| compound | symmetry | system | method | remark | calculated band gap E_g [eV] | lab value |
|---|---|---|---|---|---|---|
| Rb2LiTlI4 | P2/m, monoclinic | - | DFT-PBEsol | - | 2.94 | - |
| K4OBrI | I4mm, tetragonal | - | DFT-PBEsol | - | 1.17 | - |
| LiAgTeBr6 | R3 | - | TASK | - | 2.87 | - |
| BePb3S2Te2 | R3m | - | HSEsol | - | 0.77 | - |
| 4Hb-TaS2 | - | -2.25% (11-20) biaxial strain | r2SCAN+D3(BJ) | - | 0.00 | - |
| AlGa11 | Cm | - | DFT-HSE06 | - | 0.00 | - |
| Te2Se | R3m, rhombohedral | -1.2% (0001) biaxial strain | MN15 | - | 1.79 | - |
| LiAgIn2S4 | I-4 | on the lattice of LiAgGa2S4 | DFT-PBEsol | - | 1.51 | - |
| InGaP2 | P3m1, trigonal | - | DSH | - | 1.54 | InGaP2 (alloy, F-43m): band gap = 1.9 eV (295 K) |
| CsLiCdSe2 | I-4m2, tetragonal | - | DFT-PBEsol | - | 1.67 | - |
| MgCd5S3Se3 | P3m1, trigonal | - | DFT-HSE06 | - | 1.87 | - |
| SbNTe | P21/c, monoclinic | +1% (001) biaxial strain | DD-RSH-CAM+SOC | doubtful: the cells may differ in a second way, such as a distortion that only some of them made, so their differences needn't come from the stated change | 1.19 | - |
| ZrPtSTe3 | Pm | - | HISS | - | 0.00 | - |
| NbIrCo | P63/mmc | at 12 GPa | DFT-HSE06 | - | 0.00 | - |
| ScGaAu2O6 | P2/m, monoclinic | - | rMS-RPBEl | - | 1.29 | - |
| ZnCd3SSe2Te | Cm, monoclinic | - | evGW@r2SCAN | - | 1.73 | - |
| stannite Ag2CdSnS4 | - | - | DFT-HSE06 | - | 1.40 | - |
| BaB2GeO6 | R-3, rhombohedral | - | HISS | - | 7.12 | - |
| LiZnSH | R-3m, rhombohedral | - | DFT-HSE06 | - | 3.73 | - |
| InAl4Sb5 | I-4m2, tetragonal | biaxially strained by -2.4% in the (001) plane, cell otherwise fixed | DFT-HSE06 | - | 1.56 | - |
| RbKCu2O2 | Amm2, orthorhombic | - | DFT-HSE06 | - | 2.49 | - |
| InGa3P3Sb | P3m1 | at 2 GPa | PBE0 | - | 0.99 | - |
| VNi2Ga | P4/mmm, tetragonal | - | HISS | - | 0.00 | - |
| SrPd2In | P63/mmc | -0.5% uniaxial strain along [11-20] | DFT-HSE06 | - | 0.00 | - |